1T-TiSe₂ was studied in DFT-LDA, where its atomic volume equals 19.8 Å3/atom. Measurements on it find a volume of 21.60 Å³/atom (diffraction). Within CHGNet 0.3.0 (machine-learned potential), Li₂I₃ (R3̄c) (P = 2 GPa) is found to have an atomic volume of 28.7 Å3/atom. Within GGA-PBEsol, W₃GeSi₅ (Cm) (ε_[010] = +3%, uniaxial) is found to have an atomic volume of 14.0 Å3/atom. WC-type VC (+2% (0001) biaxial strain) was studied in WC, where its atomic volume equals 9.4 Å3/atom. When unstrained VC (Fm-3m) is measured, the volume is 9.14 Å³/atom (diffraction). NiFe (R3̄m) (+1.5% (0001) biaxial strain) was studied in PET-OMat-S (machine-learned potential), where its atomic volume equals 11.5 Å3/atom. Measurements on unstrained NiFe (P4/mmm) find a volume of 11.49 Å³/atom (diffraction). gamma-Si3N4 (Fd-3m) was studied in GGA-PBE, where its atomic volume equals 8.4 Å3/atom. In experiments on Si3N4 (P63/m), the volume is 10.40 Å³/atom (295 K, diffraction). Sc₂MnS₄Cl₂ (I4/mmm) was studied in DFT-LDA, where its atomic volume equals 26.4 Å3/atom. Ti₄CN₃ (R3̄m) (+1.5% (0001) biaxial strain) was studied in GGA-PBEsol, where its atomic volume equals 9.6 Å3/atom. Within MACE-MPA-0 (machine-learned potential), D022 NbAl₃ (I4/mmm) is found to have an atomic volume of 15.5 Å3/atom. Within PBE+U, GdTc4Al8 (I4/mmm) is found to have an atomic volume of 16.4 Å3/atom. Within r2SCAN meta-GGA, Th2GaH4 (I4/mcm) is found to have an atomic volume of 13.3 Å3/atom. Within r²SCAN+D3(BJ), NaBiS₂ (R3̄m) (-0.8% (0001) biaxial strain) is found to have an atomic volume of 23.1 Å3/atom. hcp Rh (P6₃/mmc) (P = 1.5 GPa) was studied in MEAM (force field), where its atomic volume equals 13.7 Å3/atom. Measurements on Rh (Fm-3m) at ambient pressure find a volume of 13.75 Å³/atom (diffraction). Within MACE-MPA-0 (machine-learned potential), alpha-quartz SiO2 (P3221) is found to have an atomic volume of 13.4 Å3/atom. In the lab, it shows a volume of 12.56 Å³/atom (diffraction). TiHf2NbO8 (Cmm2) was studied in optB88-vdW, where its atomic volume equals 12.0 Å3/atom. Within AM05, PbZrO₃ (P4mm) is found to have an atomic volume of 14.4 Å3/atom. In the lab, PbZrO3 (Pbam) shows a volume of 14.27 Å³/atom (100 K, diffraction). Within GGA-PBEsol, hexagonal La₂O₃ (P3̄m1) is found to have an atomic volume of 15.9 Å3/atom. When La2O3 (Ia-3) is measured, the volume is 18.62 Å³/atom (diffraction). Within CHGNet 0.3.0 (machine-learned potential), InGaZnO₄ (R3m) (-1% (0001) biaxial strain) is found to have an atomic volume of 12.1 Å3/atom. Within PET-OMat-S (machine-learned potential), Co₃Pt₂Si₁₀ (I4/mmm) is found to have an atomic volume of 14.1 Å3/atom. Within GGA-PBE, chalcopyrite CuGaS2 (I-42d) is found to have an atomic volume of 19.5 Å3/atom. In the lab, it shows a volume of 18.75 Å³/atom (diffraction). Within PET-OMat-S+D3(BJ) (machine-learned potential), YNbO₄ (P2/c) (-0.75% (010) biaxial strain) is found to have an atomic volume of 12.3 Å3/atom. Measurements on unstrained YNbO4 (C2/c) find a volume of 12.36 Å³/atom (diffraction). Within GGA-PBEsol, 39R-SiC is found to have an atomic volume of 10.3 Å3/atom. Measurements on SiC (P3m1) find a volume of 10.33 Å³/atom (diffraction). Within GGA-PBEsol, Rh₆B₂Sn₅ (P6̄2m) (ε_[112̄0] = +0.8%, uniaxial) is found to have an atomic volume of 16.1 Å3/atom. As measured, unstrained Rh6B2Sn5 (P-62m) has a volume of 15.92 Å³/atom (diffraction). Within GGA-PBEsol, TiNbMo₂N₄ (Cm) (P = 1.5 GPa) is found to have an atomic volume of 9.9 Å3/atom.